At the r2SCAN meta-GGA level, cubic VOs2Be [Fm-3m, No. 225] shows a shear modulus of 130 GPa and an elastic modulus (E) of 342 GPa.
At the r2SCAN meta-GGA level, tetragonal TiNb2Al [I4/mmm, No. 139] shows an E_f of -0.21 eV/atom.
At the r2SCAN+rVV10 level, trigonal Rb2HfF6 [P-3m1, No. 164] shows a ρ_calc of 5.17 g/cc, an energy above the lowest-energy combination of other phases of 6 meV atom⁻¹ and an atomization energy per atom of 5.26 eV/atom.
At the r2SCAN meta-GGA level, orthorhombic NaMnF3 [Pnma, No. 62] shows a largest altermagnetic splitting between spin-up and spin-down bands of 0.01 eV, an average AM spin splitting of 0.002 eV and an energy of the lowest non-altermagnetic order relative to the lowest altermagnetic order of 37.4 meV per magnetic atom.
At the r2SCAN meta-GGA level, ThFe2SiC [Cmcm] shows a ρ_calc of 8.65 g/cc, an energy above the lowest-energy combination of other phases of -21 meV atom⁻¹, an atomization energy per atom of 5.92 eV/atom and a density of states at the Fermi level of 0.45 per eV per atom.
According to r2SCAN+D3, orthorhombic RbH3S2 [Cmc21, No. 36] has an E_f of -0.54 eV/atom.
According to r2SCAN+D3, Cd(OH)2 [Cm] has a ρ_calc of 4.95 g/cc and an energy above the lowest-energy combination of other phases of -27 meV atom⁻¹. In the lab, it shows a density of 4.81 g/cm³ (γ, monoclinic Im, powder, directly measured density, not X-ray).
According to PBE+U, Mn5O8 [R-3m] has a largest atom-resolved magnetic moment of 4.14 μB, a saturation magnetic polarisation Js of 1.52 T and a ferromagnetic stabilization energy relative to the lowest competing magnetic order of 6 meV per magnetic atom. In experiments on Mn5O8 (C2/m), the ordered moment is 2.4 μB (for Mn, 9 K, neutron powder diffraction).
According to r2SCAN+rVV10, antifluorite Ca2Si has an atomic volume of 30.3 Å3/atom.
At the r2SCAN meta-GGA level, PtBi2 [Pnnm] shows a shear modulus of 32 GPa and an elastic modulus (E) of 86 GPa.
At the r2SCAN+D4 level, CsCl-type HgTe shows a net magnetic moment μ of 0.00 μB/atom.
According to r2SCAN+rVV10, Sc2CSe [R-3m] has a ρ_calc of 4.64 g/cc, an atomization energy per atom of 6.12 eV/atom and a density of states at the Fermi level of 0.05 per eV per atom.
According to r2SCAN meta-GGA, tetragonal Mg5RhPt4 [P4/mmm, No. 123] (no spin) has an E_f of -0.82 eV/atom.
According to vdW-DF-cx, trigonal La2GaI2 [P-3m1, No. 164] has an atomic volume of 35.8 Å3/atom.
At the r2SCAN meta-GGA level, hexagonal Ca6Sn2As [P-62m, No. 189] shows an E_f of -0.81 eV/atom.
At the r2SCAN meta-GGA level, tetragonal LiCa2GdS4 [I4/mmm, No. 139] shows an E_f of -2.26 eV/atom.
According to DFT (PBEsol), cubic FeHfF6 (remark: the magnetic order is undecided) has a net magnetic moment μ of 0.50 μB/atom.
At the r2SCAN meta-GGA level, orthorhombic Cs2HgSn [Cmcm, No. 63] shows a theoretical bandgap energy of 0.36 eV.
According to r2SCAN meta-GGA, SrTaO2N [P212121] has a r2SCAN-calculated ε_inf of 6.26.
According to r2SCAN+rVV10, monoclinic YICl [P21/m, No. 11] has a largest atom-resolved magnetic moment of 0.35 μB, a saturation magnetic polarisation Js of 0.00 T and a ferromagnetic stabilization energy relative to the lowest competing magnetic order of -1.8 meV per magnetic atom.
According to r2SCAN meta-GGA, tetragonal NaMnCrTe2 [P-4m2, No. 115] has a net magnetic moment μ of 0.00 μB/atom.
At the r2SCAN meta-GGA level, rhombohedral Sr3Er2O6 [R-3c, No. 167] shows an atomic volume of 15.6 Å3/atom.
According to r2SCAN meta-GGA, cubic Li3Bi [Fm-3m] has an atomic volume of 18.8 Å3/atom.
At the r2SCAN+rVV10 level, cubic Cs2AgScI6 [Fm-3m, No. 225] shows a theoretical direct gap Eg^dir of 2.54 eV.